First-principles data

formula	space group	method	theoretical least direct gap [eV]	measured
vacancy-ordered double perovskite cesium hexabromozirconate	Fm-3m	HSE06	3.88	Cs2ZrBr6 (Fm-3m): optical gap = 3.76 eV (nanostructure, UV-visible absorption onset)